Calculated properties

CsCl-type RuSi, Cd_Si defect, 1 in 16
functional: r2SCAN meta-GGA
lattice parameter a: 2.930 Å
avg. dopant–NN distance (8 neighbors): 2.643 Å
change in average atomic volume: 1.731 %

Ge2 Ta1 (P3212)
functional: r2SCAN meta-GGA
lattice parameter a: 4.972 Å
lattice constant c: 6.742 Å

D019 MoCo3 (P63/mmc), vanadium atom occupying a cobalt lattice site, 1 in 18
functional: r2SCAN meta-GGA
lattice parameter a: 5.081 Å
lattice constant c: 4.111 Å
avg. dopant–NN distance (12 neighbors): 2.558 Å
change in average atomic volume: 1.221 %

Bi2 Ca6 Pd1 (P-62m)
functional: r2SCAN meta-GGA
lattice parameter a: 8.445 Å
lattice constant c: 4.534 Å
ρ_calc: 4.535 g/cm^3
average nearest-neighbour interatomic distance: 3.224 Å
minimum atomic pair distance r_min: 3.057 Å

Ge1 In1 Te1 (C2/m)
functional: r²SCAN+D3(BJ)
lattice parameter a: 7.260 Å
lattice constant b: 4.193 Å
lattice constant c: 12.53 Å
ρ_calc: 5.591 g/cm^3
average nearest-neighbour interatomic distance: 2.657 Å
average bond length from Ge to its 4 closest atoms: 2.559 Å

Rh4 Sb1 Zn3 (I4/mmm), Si_Sb defect, 1 in 4
functional: r2SCAN meta-GGA
lattice parameter a: 4.289 Å
lattice constant c: 12.03 Å
avg. dopant–NN distance (8 neighbors): 2.535 Å
change in average atomic volume: -1.979 %

Ag4TeO4S (P213)
functional: r2SCAN meta-GGA
lattice parameter a: 8.740 Å
measured: a = 8.626 Å (powder X-ray diffraction)

Ta8Pd, (100) film, about 10 Å thick
functional: DFT (PBEsol)
lattice parameter a: 3.353 Å
lattice constant b: 9.633 Å
average nearest-neighbour interatomic distance: 2.752 Å
out-of-plane distance between the outermost atoms: 7.782 Å

Zn7SeTe6 (R3m)
functional: r2SCAN meta-GGA
lattice parameter a: 4.282 Å
lattice constant c: 73.31 Å

Au1 Rb1 S2 Zn1 (C2/m), As_S defect, 1 in 12
functional: r2SCAN meta-GGA
lattice parameter a: 5.900 Å
lattice constant b: 13.26 Å
lattice constant c: 6.440 Å
avg. dopant–NN distance (3 neighbors): 2.446 Å
change in average atomic volume: -0.186 %

Ag2 Ba1 Bi2 (P-1), Pb_Ag defect (6-fold site), 1 in 12
functional: r2SCAN meta-GGA
lattice parameter a: 4.965 Å
lattice constant b: 4.984 Å
lattice constant c: 12.16 Å
avg. dopant–NN distance (6 neighbors): 3.231 Å
change in average atomic volume: 2.220 %

Sr4IrO6 (R-3c), Cl substituting for O, 4.17% Cl
functional: r2SCAN meta-GGA
lattice parameter a: 9.836 Å
lattice constant c: 11.96 Å
average nearest-neighbor distance at the doped site: 2.373 Å
change in average atomic volume: 2.335 %

Fe4 Ga4 Y3 (I-43m)
functional: DFT (PBEsol)
lattice parameter a: 7.251 Å
ρ_calc: 6.698 g/cm^3
average nearest-neighbour interatomic distance: 2.501 Å
minimum atomic pair distance r_min: 2.316 Å

Sb2 Te1 Zn1 (R3m)
functional: r²SCAN+D3(BJ)
lattice parameter a: 4.239 Å
lattice constant c: 23.94 Å

ordered Mg0.375Cd0.375Zn0.25Se (P-4)
functional: r2SCAN meta-GGA
lattice parameter a: 5.943 Å
lattice constant c: 11.90 Å

Al1 Cu1 Pd1 Zn1 (P4mm)
functional: r2SCAN meta-GGA
lattice parameter a: 3.037 Å
lattice constant c: 5.812 Å
ρ_calc: 8.128 g/cm^3
average nearest-neighbour interatomic distance: 2.562 Å
minimum atomic pair distance r_min: 2.547 Å

W3Mo (I4/mmm)
functional: r2SCAN meta-GGA
lattice parameter a: 4.474 Å
lattice constant c: 12.67 Å

Co7 Rh4 Ru3 (P3m1), Mn_Co defect (site 1 of 7), 14.3% Mn
functional: DFT (PBEsol)
lattice parameter a: 2.612 Å
lattice constant c: 28.47 Å
avg. dopant–NN distance (12 neighbors): 2.495 Å
change in average atomic volume: -0.640 %

Sn2SiGe2 (C2/m)
functional: r2SCAN meta-GGA
lattice parameter a: 6.694 Å
lattice constant b: 3.841 Å
lattice constant c: 8.874 Å
ρ_calc: 6.182 g/cm^3
average nearest-neighbour interatomic distance: 2.721 Å
β (conventional cell): 104.7 °

Ca1 Mg1 O8 Sc4 (R3m)
functional: r2SCAN meta-GGA
lattice parameter a: 6.263 Å
lattice constant c: 15.54 Å

ordered Ga1.5Al0.5NP (R3m), C_N defect (next to 4 Ga), 12.5% C
functional: r2SCAN meta-GGA
lattice parameter a: 3.494 Å
lattice constant c: 35.25 Å
avg. dopant–NN distance (4 neighbors): 2.023 Å
change in average atomic volume: -0.267 %

O6 Pt1 Ra2 Sc1 (Fm-3m), S_O defect, 1 in 24
functional: r2SCAN meta-GGA
lattice parameter a: 8.341 Å
avg. dopant–NN distance (2 neighbors): 2.290 Å
change in average atomic volume: 2.943 %

Ge1 La1 Ti1 (P4/nmm)
functional: DFT (PBEsol)
lattice parameter a: 4.118 Å
lattice constant c: 7.891 Å
ρ_calc: 6.439 g/cm^3
average nearest-neighbour interatomic distance: 2.819 Å
minimum atomic pair distance r_min: 2.680 Å
measured: a = 4.17, c = 8.09 Å (powder X-ray diffraction)

Cd2Zn2S3Se (R3m)
functional: r2SCAN meta-GGA
lattice parameter a: 4.021 Å
lattice constant c: 39.78 Å

Cl1 F4 K5 (R-3m), Ca_K defect (site 2 of 3), 1 in 15
functional: r2SCAN meta-GGA
lattice parameter a: 3.916 Å
lattice constant c: 48.37 Å
avg. dopant–NN distance (6 neighbors): 2.525 Å
change in average atomic volume: 2.613 %

La2Pt4GeSi3 (P-4m2)
functional: r2SCAN meta-GGA
lattice parameter a: 4.334 Å
lattice constant c: 9.880 Å

WO3 (P4/nmm), Ga substituting for W, 1 in 8
functional: r2SCAN meta-GGA
lattice parameter a: 5.368 Å
lattice constant c: 3.871 Å
avg. dopant–NN distance (6 neighbors): 1.943 Å
change in average atomic volume: -0.484 %

Ti2Ni3Si4 (P21/c)
functional: r2SCAN meta-GGA
lattice parameter a: 7.133 Å
lattice constant b: 6.654 Å
lattice constant c: 5.029 Å

Al1 Pd2 Y1 (P63/mmc)
functional: r2SCAN meta-GGA
lattice parameter a: 4.349 Å
lattice constant c: 9.140 Å
measured: a = 4.339, c = 9.105 Å (single crystal, single-crystal X-ray diffraction)

Cr1 Mn1 Ru1 Sb1 (F-43m)
functional: DFT (PBEsol)
remark: doubtful
lattice parameter a: 6.097 Å
ρ_calc: 9.665 g/cm^3
average nearest-neighbour interatomic distance: 2.640 Å
minimum atomic pair distance r_min: 2.640 Å

hexagonal close-packed Ti, Ga_Ti defect, 3.12% Ga
functional: r2SCAN meta-GGA
lattice parameter a: 2.926 Å
lattice constant c: 4.630 Å
avg. dopant–NN distance (12 neighbors): 2.859 Å
change in average atomic volume: -0.745 %

Ba3CaFe2O9 (P-3m1), Al substituting for Fe, 1 in 4
functional: r2SCAN meta-GGA
lattice parameter a: 5.669 Å
lattice constant c: 7.122 Å
avg. dopant–NN distance (6 neighbors): 1.935 Å
change in average atomic volume: 0.723 %